First-principles data

Compound, Space group, System, Functional, Remark, Result, experiment
GaInP2, P3m1, "(11-20) surface, 10.0 Å thick film", PBEsol+D3, doubtful: it includes the strain energy of another functional's geometry, surface energy σ 0.79 J m⁻², -
VTaC2, P4/mmm, "(110) surface, 6.5 Å thick film", WC, -, work function 3.83 eV, -
BaTiO3, Pm, "neutral H interstitial, 30-atom cell", GGA-PBEsol, -, computed largest spacing between adjacent energy levels near the Fermi level 1.927 eV; computed energy of the lowest unoccupied state relative to the highest occupied state 0.000 eV, "undoped BaTiO3 (perovskite): band gap 3.4 eV (thermal gap (electron-hole ionisation enthalpy), extrapolated to 0 K)"
BiSbSeTe2, R3m, "Pb substituting for Sb (Pb(Sb)), 1 in every 7 substituted", PET-OMAD-S+D3(BJ) (machine-learned potential), -, substitutional energy -0.35 eV, -
CoCu2, I4/mmm, -, MACE-MPA-0 (machine-learned potential), -, compression modulus 147 GPa, -
FeB-type HfSi, -, "(010) surface, 5.6 Å thick film", GGA-PBEsol, -, computed band-gap energy 0.00 eV, -
AlIn2P2As, P3m1, "(11-20) surface, 4.2 Å thick film", PET-OMAD-S (machine-learned potential), -, surface energy σ 0.58 J m⁻², -
Sr2BaO3, P-3m1, "(10-10) surface, 6.4 Å thick film", GGA-PBE, -, computed smallest valence-to-conduction band gap at the same k-point 0.729 eV, -
Ti3WO8, Cmmm, "vanadium substituting for Ti (site 1 of 2), 1 in every 6 substituted", HSE, -, total spin magnetic moment of the cell 5 μB; maximum site-projected spin moment 1.572 μB, -
AlGaInP3, P3m1, "(11-20) surface, 7.9 Å thick film", GGA-PBEsol, -, IP 5.47 eV, -
AlSi5Ge6, P3m1, small pair separation, DFT-LDA, -, computed energy of the lowest unoccupied state relative to the highest occupied state 0.000 eV, -
delta′-NbN, -, "(10-10) surface, 5.1 Å thick film", GGA-PBEsol, -, surface energy σ 2.48 J m⁻², -
L11 CuPt, -, "(10-10) surface, 5.5 Å thick film", MACE-MPA-0 (machine-learned potential), -, surface energy σ 1.73 J m⁻², -
WMoTe2S2, -, sheet, HSE, -, computed band-gap energy 1.79 eV, -
Fe2As, P4/nmm, -, r²SCAN, -, magnetization M 1.63 μB/atom, -
AlKTe2, I4/mcm, "(101) surface, 5.3 Å thick film", DFT-LDA, -, conduction band minimum below the vacuum level 2.57 eV, -
orthorhombic SnSe, Pnma, "2D slab, 1L", GGA-PBEsol, -, IP 4.46 eV, "SnSe (orthorhombic (GeS-type, Pnma)): ionisation energy 4.92 eV ((100) face, XPS secondary cut-off)"
ZnMg5O6, P31m, "neutral vacancy on the Mg sublattice (V(Mg)) (site 1 of 2), calculated in a cell of 36 atoms", r²SCAN, -, computed largest spacing between adjacent energy levels near the Fermi level 3.225 eV; computed energy of the lowest unoccupied state relative to the highest occupied state 0.000 eV, -
AlInPSb, Pmm2, "neutral Sb on the Al site (Sb(Al)), 32 atoms per supercell, pure elements as reference", PET-OMat-S (machine-learned potential), -, energy of formation 1.57 eV, -
Zn2Ti3TaSi2, Fmm2, -, GGA-PBEsol, -, density 7.268 g cm⁻³; average nearest-neighbor distance 2.717 angstrom; cell length a 5.502 angstrom; lattice parameter b 7.731 angstrom; length of lattice vector c 10.99 angstrom; average nearest-neighbor distance around Ti (CN = 12) 2.742 angstrom, -
hP12-WB2, -, "neutral vacancy on the B sublattice (V(B)) (site 1 of 3), calculated in a cell of 48 atoms", GGA-PBEsol, -, mean radial displacement of the defect's first coordination shell (positive outward) 0.000 angstrom; largest displacement magnitude among host-lattice atoms 0.064 angstrom, -
PdFe, R-3m, "(11-20) surface, 8.0 Å thick film", MEAM (force field), -, surface energy σ 2.02 J m⁻², -
In4AlP5, I-4, -, PW91, -, computed largest spacing between adjacent energy levels near the Fermi level 1.072 eV; computed energy of the lowest unoccupied state relative to the highest occupied state 1.072 eV, "Al0.2In0.8P (P63mc): band gap 1.8 eV (nanostructure, 300 K, broad cathodoluminescence peak assigned to the shell)"
Al5P3Sb2, I-4m2, "(100) surface, 6.1 Å thick film", HSE06+D3(BJ), -, computed band-gap energy 0.00 eV, -
Al2GaInO6, R3, "neutral vacancy on the In sublattice (V(In)), calculated in a cell of 40 atoms", WC, -, total spin magnetic moment of the cell 3 μB; maximum site-projected spin moment 0.303 μB, -
ZrTiN2, R-3m, -, GGA-PBE, -, density of states within about 0.2 eV of the Fermi energy 0.364 states/eV per atom, -
Cu, Fm-3m, "(311) surface, 4.3 Å film", GGA-PBE, -, density of states within about 0.2 eV of the Fermi energy 0.288 states/eV per atom, -
Ni3In2Bi2, C2/m, "(110) surface, 7.9 Å film", r²SCAN, -, density of states within about 0.2 eV of the Fermi energy 0.542 states/eV per atom, -
In3AsP2, P4mm, "(110) surface, 5.6 Å thick film", GGA-PBEsol, doubtful: it includes the strain energy of another functional's geometry, surface energy σ 0.45 J m⁻², -
TiZr2HfO8, Cmmm, "(010) surface, 3.4 Å thick film", GGA-PBE, -, surface energy σ 1.79 J m⁻², -
ZnAs, Pbca, "(010) surface, 11.0 Å film", GGA-PBE, -, surface energy σ 0.46 J m⁻², -
Ge4Si, C2/m, "(100) surface, 11.5 Å slab, dangling bonds saturated with H", GGA-PBEsol, -, computed band-gap energy 0.92 eV, "bulk Ge0.8Si0.2 (diamond, random alloy, Fd-3m): band gap 0.85 eV (300 K)"